DFT results

| compound | space group | system | measured | functional | remark | result |
|---|---|---|---|---|---|---|
| bulk Janus 3R-MoSSe | - | ultrathin sheet, 1 monolayer | MoSSe (P3m1): optical gap = 1.68 eV (film, 1 layer, photoluminescence) | r2SCAN+rVV10 | - | theoretical energy band gap 1.79 eV |
| kesterite-type copper zinc germanium selenide | - | Ag-on-Cu substitution (site 1 of 2), 1 in every 8 substituted | undoped Cu2ZnGeSe4 (I-4): band gap = 1.38 eV (powder, diffuse reflectance) | PBE0 | doubtful: the step to a band edge, which was taken from another method's bands, may not hold here | theoretical largest energy gap near the Fermi level 1.722 eV; theoretical energy of the lowest unoccupied state relative to the highest occupied state 1.722 eV |
| (010)-oriented Al1 As2 In2 P1 surface | #8 | 6.2 Å thick film | - | PBE | - | E_vac − E_CBM 4.50 eV |
| Cd3 Se1 Te2 | #5 | neutral Cu in an interstitial position, calculated in a cell of 24 atoms | - | optB88-vdW | - | density of states within about 0.4 eV of the Fermi energy 0.166 states/eV per atom |
| Al2 C1 S1 | #8 | neutral vacant Al site (4-fold site), biaxially strained by -1.6% in the (112̄0) plane (ordered-cell indices), supercell of 32 atoms | - | SCAN | doubtful: the moment doesn't fit the electron count, so bands are partly filled on this k-mesh | total magnetization of the cell 1.222 Bohr magnetons; largest atomic spin magnetic moment 0.491 Bohr magnetons |
| TaNbW2SeS7 | Pm | - | - | GFN1-xTB (tight binding) | - | density of states within about 0.4 eV of the Fermi energy 0.470 states/eV per atom; mixing enthalpy with respect to Pmm2 TaNbW₂Se₈ and Pmm2 TaNbW₂S₈ -2.547 meV atom⁻¹ |
| β-bismuth monoiodide | - | Se-on-I substitution (site 1 of 2), 1 in every 12 substituted | - | PBE+D3(BJ) | doubtful | substitutional energy 0.97 eV |
| B20 cobalt monogermanide | #198 | - | a = 4.639 Å (cubic B20 (FeSi type), 300 K, powder x-ray diffraction) | PBEsol | - | lattice parameter along the a axis 4.575 Å |
| B2 CoAl | Pm-3m | - | - | PBEsol | - | atomic volume 11.2 Å^3/atom |
| Cd3F2Br2Cl2 | Fmmm | - | - | PBEsol+D3(BJ) | - | atomic volume 27.5 Å^3/atom |
| Fe6As2P | P-6 | - | - | PBE | - | calculated density 7.851 g/cc; mean distance to the closest neighbouring atom 2.300 Å; lattice parameter along the a axis 5.968 Å; c 3.537 Å; average distance d_avg from P to the 9 nearest atoms 2.349 Å; average distance d_avg from As to the 9 nearest atoms 2.452 Å |
| S5 Se1 Zn6 | #8 | Sb-on-S substitution (site 1 of 5), 1 in every 10 substituted | - | PBE | - | lattice parameter along the a axis 20.55 Å; b lattice parameter 3.911 Å; c 6.781 Å; mean distance between the dopant and its 4 nearest neighbours 2.569 Å; ΔV/V (per-atom volumes) 3.445 % |
| Co-Pd-Ni compound CoPdNi | #156 | (112̄0)-oriented surface, 7.8 Å thick film | - | r2SCAN | - | E_vac − EF 4.43 eV |
| MgZnSSe | P3m1 | (11-20) surface, 12.1 Å film | - | PBE | - | E_vac − E_CBM 3.68 eV |
| copper | - | (111)-oriented film, thickness ≈ 8 Å, Al substituted for the outermost Cu | - | PBE | - | density of states within about 0.2 eV of the Fermi energy 0.310 states/eV per atom |
| praseodymium silver silicide PrAg₂Si₂ | #139 | (100)-oriented surface, 4.2 Å thick film | - | CHGNet 0.3.0 (machine-learned potential) | - | γ_surf 0.68 J/m2 |